Calculated properties

| Compound | Space group | Case | Theory | Remark | Result | observed |
|---|---|---|---|---|---|---|
| AlInZnO4 | R3m, rhombohedral | - | PBE+D3 | - | theoretical widest gap near the Fermi level 1.748 eV; theoretical gap between filled and empty levels 1.748 eV | - |
| SnGeO4 | Cmmm, orthorhombic | N_O (next to 2 Ge and 1 Sn), 1/16 substitution | PBE0 | - | theoretical widest gap near the Fermi level 3.619 eV; theoretical gap between filled and empty levels 3.619 eV; net spin moment of the cell 1 μB; largest spin moment on one atom 0.639 μB | - |
| Cd3MgTe4 | R3m, rhombohedral | - | DFT-PBEsol | - | theoretical widest gap near the Fermi level 0.929 eV; theoretical gap between filled and empty levels 0.929 eV | - |
| WMoS4 | P-6m2, hexagonal | Sc_Mo, 25% Sc-doped, under -0.5% (0001) epitaxial strain | DFT (LDA) | - | theoretical widest gap near the Fermi level 0.456 eV; theoretical gap between filled and empty levels 0.000 eV | undoped WMoS4 (alloy, P63/mmc): band gap 1.4 eV (photoluminescence at ambient conditions) |
| Si2COS | Cc, monoclinic | - | r²SCAN+rVV10 | - | theoretical widest gap near the Fermi level 3.097 eV; theoretical gap between filled and empty levels 3.097 eV | - |
| beta-RuP4 | - | - | DFT-r2SCAN | - | theoretical widest gap near the Fermi level 1.332 eV; theoretical gap between filled and empty levels 1.332 eV | band gap 0.64 eV (h, triclinic, powder, 400 to 550 K, thermal gap, twice the resistivity activation energy, resistivity vs temperature) |
| GeSiO4 | Cmmm, orthorhombic | neutral F_i, 24-atom host supercell | PBE0 | doubtful | theoretical widest gap near the Fermi level 4.377 eV | - |
| orthorhombic GeS | Pnma, orthorhombic | - | PBE0@PBE | - | theoretical widest gap near the Fermi level 2.397 eV; theoretical gap between filled and empty levels 2.397 eV | band gap 1.65 eV |
| Zn5MgO6 | P3m1, trigonal | - | DFT-PBE | - | theoretical widest gap near the Fermi level 0.990 eV; theoretical gap between filled and empty levels 0.990 eV | - |
| wurtzite AlAs | - | - | DFT-HSE06 | - | theoretical widest gap near the Fermi level 2.567 eV; theoretical gap between filled and empty levels 2.567 eV | AlAs (zinc blende, F-43m): band gap 2.2 eV (300 K) |
| ZnMgO2 | R-3m, rhombohedral | neutral v_O, 28-atom host supercell | HSE06@PBE | - | theoretical widest gap near the Fermi level 3.554 eV; theoretical gap between filled and empty levels 3.554 eV | ZnMgO2 (alloy, P63mc): band gap 4.5 eV (film) |
| PtNa2H6 | Fm-3m, cubic | Pb_Na, 1/8 substitution | LAK | - | theoretical widest gap near the Fermi level 3.103 eV; theoretical gap between filled and empty levels 0.000 eV | - |
| Ge3Si3N8 | C2, monoclinic | In_Si (site 2 of 2), 1/6 substitution | DFT-r2SCAN | - | theoretical widest gap near the Fermi level 2.394 eV; theoretical gap between filled and empty levels 0.274 eV | - |
| TiHfZr2Ba4O12 | I4mm, tetragonal | N_O (site 5 of 5), 8.33% N doping | DFT-r2SCAN | - | theoretical widest gap near the Fermi level 1.413 eV; theoretical gap between filled and empty levels 1.002 eV | - |
| Hf4SnGeSi2O16 | P-4m2 | neutral Si-on-Hf antisite (site 3 of 3), 24-atom cell | RPBE | - | theoretical widest gap near the Fermi level 2.089 eV; theoretical gap between filled and empty levels 2.089 eV | - |
| AlGa2P2As | P3m1, trigonal | - | HSE06@PBE | - | theoretical widest gap near the Fermi level 2.137 eV; theoretical gap between filled and empty levels 2.137 eV | - |
| Ga4TeSe2S | P3m1, trigonal | neutral v_Te, 32-atom host supercell | PBE+D3(BJ) | - | theoretical widest gap near the Fermi level 0.320 eV; theoretical gap between filled and empty levels 0.320 eV | - |
| TiSn4S10 | - | sheet | DFT-HSE06 | - | theoretical widest gap near the Fermi level 1.509 eV; theoretical gap between filled and empty levels 1.509 eV | - |
| ZrHfO4 | I41/a, tetragonal | - | DFT-PBEsol | - | theoretical widest gap near the Fermi level 4.298 eV; theoretical gap between filled and empty levels 4.298 eV | - |
| Ge2SiN4 | Cc, monoclinic | neutral v_N (site 3 of 4), 28-atom host supercell | DFT-PBEsol | doubtful | theoretical widest gap near the Fermi level 0.732 eV | - |
| GeSi5N8 | I-4, tetragonal | B_Si (site 2 of 2), 1/10 substitution | PBE+D3(BJ) | - | theoretical widest gap near the Fermi level 3.495 eV; theoretical gap between filled and empty levels 0.000 eV | - |
| Al2CS | Cm | neutral Al vacancy (3-fold site), under -1.6% of biaxial strain in the (11-20) plane (on the ordered crystal's own axes), 32-atom cell | DFT-PBEsol | doubtful | theoretical widest gap near the Fermi level 0.824 eV | - |
| Ga2TeSe | P63mc, hexagonal | - | HSE06@PBE | - | theoretical widest gap near the Fermi level 1.097 eV; theoretical gap between filled and empty levels 1.097 eV | GaTe0.5Se0.5 (alloy, monoclinic, C2/m): band gap 1.8 eV (nanostructure, photoluminescence) |
| Ga4Se3S | P3m1, trigonal | ε_biaxial = +2%, strain plane (0001) | PBE+D3(BJ) | - | theoretical widest gap near the Fermi level 0.493 eV; theoretical gap between filled and empty levels 0.493 eV | - |
| SnSiO4 | C2221, orthorhombic | neutral v_Sn, 24-atom host supercell | DFT-PBEsol | - | theoretical widest gap near the Fermi level 2.082 eV; theoretical gap between filled and empty levels 0.225 eV | - |
| GeSi9 | R3m, rhombohedral | - | DFT-PBE | - | theoretical widest gap near the Fermi level 0.557 eV; theoretical gap between filled and empty levels 0.557 eV | - |
| Ga2In3Sb2As3 | Cm, monoclinic | neutral In_Ga (next to 1 As and 3 Sb), 30-atom host supercell | PBE0 | - | theoretical widest gap near the Fermi level 0.686 eV; theoretical gap between filled and empty levels 0.686 eV | - |
| Ga2ZnS4 | - | two-dimensional structure | HSEsol | - | theoretical widest gap near the Fermi level 2.282 eV; theoretical gap between filled and empty levels 2.282 eV | - |
| TiZrHf2O8 | I-42m, tetragonal | neutral Zr_Hf, 24-atom host supercell | DFT-PBEsol | - | theoretical widest gap near the Fermi level 3.361 eV; theoretical gap between filled and empty levels 3.361 eV | - |
| GaInS2 | R3m, rhombohedral | - | HSE06@PBE | - | theoretical widest gap near the Fermi level 1.718 eV; theoretical gap between filled and empty levels 1.718 eV | - |
| MgZnSSe | Pmm2 | As substituting for Se, 1 in 8 | DFT-PBE | - | theoretical widest gap near the Fermi level 1.091 eV; theoretical gap between filled and empty levels 0.410 eV | - |
| PbFBr | P4/nmm, tetragonal | - | PBE0@PBE | - | theoretical widest gap near the Fermi level 4.200 eV; theoretical gap between filled and empty levels 4.200 eV | - |